Calculated properties

ordered ZnSe0.5Te0.5 in P3m1, at p = 2 GPa by Stillinger-Weber (force field) -> V/N 25.0 Å^3/atom
ordered Sn0.5Si0.5O2 in Cmmm by PET-MAD-S 1.6 (machine-learned potential) -> V/N 9.9 Å^3/atom
PdNiGeSi in Pmc21, [100] axis strained uniaxially by +2.4% by PET-OMat-S (machine-learned potential) -> V/N 14.4 Å^3/atom
Ga3AsSb2 in Cc, Cc order by PET-MAD-S 1.6 (machine-learned potential) -> V/N 26.7 Å^3/atom
TiMo in C2/m, [001] axis strained uniaxially by +2.25% by PET-OMat-S (machine-learned potential) -> V/N 16.3 Å^3/atom
BaFe2TiO6 in R3 by r2SCAN meta-GGA -> V/N 11.8 Å^3/atom
TiTaAl2 in P2/m by DFT (PBE) -> V/N 17.0 Å^3/atom
manganese(IV) oxide in P42nm, under biaxial strain of +3% in the (001) plane by DFT (PBE) -> V/N 9.8 Å^3/atom [experimental value: unstrained MnO2 (P42/mnm): volume = 9.25 Å³/atom (diffraction)]
Ag2InSbO5 in P4mm by DFT (PBE) -> V/N 15.0 Å^3/atom
ordered Ta0.25Nb0.75N in C2/m by MACE-MPA-0 (machine-learned potential) -> V/N 11.2 Å^3/atom
Al4NPAs2 in R3m, at 6 GPa by PET-OMAD-S (machine-learned potential) -> V/N 17.8 Å^3/atom
VTaO4 in P-4m2, at 4.5 GPa by DFT (PBEsol) -> V/N 9.6 Å^3/atom
ordered WSnS2.5Te1.5 in P3m1, under biaxial strain of -0.5% in the (0001) plane by r2SCAN+D3(BJ) -> V/N 22.6 Å^3/atom
HfZr3Se8 in C2/m by r2SCAN meta-GGA -> V/N 26.1 Å^3/atom
Cr2MoO9 in P4/mmm by DFT (PBE) -> V/N 12.6 Å^3/atom
HfWO5 in Pmn21, under biaxial strain of +2% in the (010) plane by PET-OMat-S (machine-learned potential) (remark: doubtful) -> V/N 15.1 Å^3/atom
Hg2SSe in Cm by PET-OMAD-S (machine-learned potential) -> V/N 27.0 Å^3/atom
sodium monoxide in Pn-3m by DFT-LDA -> V/N 19.8 Å^3/atom [experimental value: Na2O (Fm-3m): volume = 14.25 Å³/atom (diffraction)]
Ag3Cu3Al2 in R-3m by r2SCAN meta-GGA -> V/N 14.4 Å^3/atom
LuYAl2O6 in Fm-3m by PET-OMat-S+D3(BJ) (machine-learned potential) -> V/N 9.9 Å^3/atom
B2 ruthenium monosilicide by DFT (PBE) -> V/N 12.7 Å^3/atom
NiFe in P4/nmm, started as Cmme by PET-OMat-S (machine-learned potential) -> V/N 11.2 Å^3/atom [experimental value: NiFe (P4/mmm): volume = 11.49 Å³/atom (diffraction)]
WSTe in P-6m2, at p = 3 GPa by DFT-LDA -> V/N 19.4 Å^3/atom
Ba10InAl10Sb in Pmm2 by MACE-MPA-0 (machine-learned potential) -> V/N 32.6 Å^3/atom
LiBiI4 in Imma by PET-OMat-S (machine-learned potential) -> V/N 40.8 Å^3/atom
Tm3FeB5C2 in Cmcm by DFT (PBE) -> V/N 11.0 Å^3/atom
Sb4SeTe5 in C2/m, -1.5% uniaxial strain along [100] by PET-OMAD-S (machine-learned potential) -> V/N 30.3 Å^3/atom
CdHgS2 in Cm, +0.5% uniaxial strain along [100] by DFT (PBEsol) -> V/N 25.2 Å^3/atom
ordered In0.75Ga0.25 in Cmmm, at p = 2 GPa by DFT (PBE) -> V/N 24.2 Å^3/atom
MgZnNF in P-6m2 by DFT (PBEsol) -> V/N 11.9 Å^3/atom
ordered FeGa0.5Al0.5 in P4/mmm by DFT (PBE) -> V/N 12.0 Å^3/atom
BaPbPI in Pmm2 by r2SCAN meta-GGA -> V/N 47.9 Å^3/atom